DFT results

Na$_2$MnSiSe$_4$ (P$\bar{4}$), +0.5% biaxial strain in the (100) plane by PBEsol+DMFT => largest long-lived d-shell local moment in the paramagnetic state 4.757 μ_B, max. instantaneous d moment 4.783 μ_B
velikite (Cu$_2$HgSnS$_4$), -2% biaxial strain in the (001) plane by DFT (r2SCAN) => lattice parameter along the a axis 5.477 Å, length of lattice vector c 11.22 Å, ρ$_{calc}$ 5.669 g cm⁻³, ⟨d$_{NN}$⟩ 2.345 Å, distance from tin to the closest atom in its first coordination shell 2.438 Å, maximum distance from Sn to its first-shell neighbors 2.438 Å; vs experimental value: unstrained Cu2HgSnS4 (tetragonal, I-42m): a = 5.58 Å, density = 5.56 g/cm³ (directly measured, not X-ray)
CsMnBr$_3$ (P6$_3$/mmc), +2% biaxial strain in the (0001) plane by BEEF-vdW (remark: not the ground state) => volume 37.4 Å^3/atom; vs experimental value: unstrained CsMnBr3 (P63/mmc): volume = 32.76 Å³/atom (diffraction)
YCuO$_3$ (R$\bar{3}$c) by SevenNet-0 (machine-learned potential) => formation energy per atom -1.98 eV per atom
NiTe$_2$ (Pa$\bar{3}$) by DFT (PBEsol) => volume 21.0 Å^3/atom; vs experimental value: NiTe2 (P-3m1): volume = 22.94 Å³/atom (diffraction)
SrFeCr$_2$O$_8$ (P$\bar{3}$m1), +1% uniaxial strain along [11-20] by hybrid DFT (HSE06) => electronic density of states near the Fermi level (within about 0.4 eV) 0.148 states/eV per atom, spin polarisation near the Fermi level -100 %, largest atomic spin magnetic moment 4.053 μ_B
MoIrCo (P21/m) by DFT (r2SCAN) (remark: doubtful: it includes the strain energy of another functional's geometry) => formation energy per atom -0.07 eV per atom
epsilon-MoO$_3$, -1% biaxial strain in the (001) plane by rev-vdW-DF2 => median optical excitation energy 5.158 eV, strain energy 1.996 meV/atom, mean in-plane stress (negative in compression) -2.458 GPa
VCrMnGe (F$\bar{4}$3m), -3.6% uniaxial strain along [110], other dimensions held by DFT (PBEsol) (remark: doubtful) => electronic density of states near the Fermi level (within about 0.2 eV) 0.850 states/eV per atom, average v$_F$ 2.044 10⁵ m/s, spin polarisation near the Fermi level -55.56 %, largest atomic spin magnetic moment 1.256 μ_B, magneto-crystalline anisotropy energy per atom (positive values indicate an easy axis) -0.003 meV/atom, magnetocrystalline anisotropy energy density (positive for an easy axis) -0.048 MJ/m³
Al3BP4 (R3m) by DFT (r2SCAN) => hole eff. mass (directional harmonic avg.) 0.348 m₀
AuAlTi$_2$O$_6$ (P4/mmm), at 9 GPa by DFT (r2SCAN) => lattice parameter along the a axis 3.752 Å, length of lattice vector c 7.482 Å, ρ$_{calc}$ 6.555 g cm⁻³, ⟨d$_{NN}$⟩ 1.999 Å, distance from aluminum to the closest atom in its first coordination shell 2.360 Å, maximum distance from Al to its first-shell neighbors 2.653 Å
AsSF (P21) by rVV10 => volume 19.5 Å^3/atom
CrRh$_2$Pb (I4/mmm), +1% biaxial strain in the (001) plane by DFT (PBEsol) => electronic density of states near the Fermi level (within about 0.4 eV) 0.626 states/eV per atom, largest atomic spin magnetic moment 2.842 μ_B, strain energy 2.150 meV/atom, mean in-plane stress (negative in compression) 2.009 GPa
La$_2$CuIrAs$_2$O$_2$ (P$\bar{4}$m2), -4.5% biaxial strain in the (001) plane by BLYP => electronic density of states near the Fermi level (within about 0.2 eV) 0.515 states/eV per atom
alpha-SrSi$_2$ by DFT (PBEsol) (remark: without LO-TO splitting) => highest optical phonon frequency at Γ 420 cm-1
La$_2$GeBr$_2$ (P$\bar{3}$m1) by PET-OMAD-S+D3(BJ) (machine-learned potential) (remark: doubtful: it relaxed to a cell whose proportions differ from the given one's by over 8%; without LO-TO splitting) => highest optical phonon frequency at Γ 163 cm-1
NaBaLaBr6 (P3), -0.5% biaxial strain in the (0001) plane by DFT (PBEsol) => calculated min. direct gap 3.275 eV
Mg3Pb4S3Se4 (R3m), +3.38% shear strain between [11-20] and [0001] by hybrid DFT (HSE06) => calculated band gap 0.68 eV
ZrNiSi$_3$ (Cmmm) by AM05 (remark: doubtful: it includes the strain energy of another functional's geometry) => formation energy per atom -0.73 eV per atom
Pu (Fddd), +1.2% biaxial strain in the (010) plane by HISS (remark: doubtful: it relaxed to a cell whose proportions differ from the given one's by over 8%) => electronic density of states near the Fermi level (within about 0.2 eV) 0.404 states/eV per atom, average v$_F$ 3.661 10⁵ m/s, strain energy 8.541 meV/atom, mean in-plane stress (negative in compression) 6.786 GPa
ordered TiGa$_{0.75}$Al$_{0.25}$ (Pmm2), on the lattice of Zr4Ga3Al by DFT (PBEsol) => electronic density of states near the Fermi level (within about 0.2 eV) 0.953 states/eV per atom, arithmetic mean of the Voigt and Reuss shear moduli 35.12 GPa, Hill-averaged Young's modulus 85.56 GPa, ν$_{VRH}$ 0.218, polycrystalline longitudinal elastic wave velocity v$_l$ 4.563 km s⁻¹, v$_t$ (polycrystal) 2.740 km s⁻¹
B2 FeAl by hybrid DFT (HSE06) => calculated band gap 0.00 eV; vs experimental value: band gap = 0 eV (metallic, no gap)
MnNiTe$_2$O$_8$ (P$\bar{3}$m1), on the lattice of MnNiSe2O8 by hybrid DFT (HSE06) => magnetic moment per atom 0.58 μ_B/atom
BiAs$_5$Se$_6$Te$_3$ (P3m1) by rev-vdW-DF2 => volume 25.5 Å^3/atom
ordered Hf$_{0.75}$Zr$_{0.25}$S$_{1.25}$Te$_{0.75}$ (P3m1), +2.4% biaxial strain in the (0001) plane by HSE06+D3(BJ) => calculated band gap 0.40 eV
Fe$_{13}$Ge$_3$ (Pm$\bar{3}$m), +3% uniaxial strain along [111], other dimensions held by DFT (PBEsol) => ⟨d$_{NN}$⟩ 2.435 Å, distance from iron to the closest atom in its first coordination shell 2.420 Å, maximum distance from Fe to its first-shell neighbors 2.530 Å
PbHg$_2$Te$_3$ (P$\bar{3}$m1) by DFT (PBEsol) => frequency of the lowest Γ-point optical mode (negative values denote imaginary frequencies) 22.58 cm-1
HfFe4Cu (F-43m) by hybrid DFT (HSE06) => calculated band gap 0.00 eV
TiTaCr (Imma) by DFT (PBEsol) => bulk modulus B$_0$ 196 GPa
LaAu$_2$Cu$_2$ (I4/mmm) by DFT (r2SCAN) => volume 19.8 Å^3/atom
TiMoCN (R3m), on the lattice of TiZrCN by MS-PBEl => electronic density of states near the Fermi level (within about 0.2 eV) 0.438 states/eV per atom, average v$_F$ 4.573 10⁵ m/s
LaCoIr (Imma) by mBEEF => volume 16.9 Å^3/atom